NaPt3O4 (Pm-3n): theory against experiment

Volume
- expt.: 11.51 Å³/atom (diffraction)
- calculated, DFT (r2SCAN): 11.58 Å³/atom
- calculated, r2SCAN+rVV10: 11.47 Å³/atom
- calculated, DFT (PBE): 11.92 Å³/atom

Lattice constant a
- expt.: 5.689 Å (diffraction)
- calculated, DFT (r2SCAN): 5.7 Å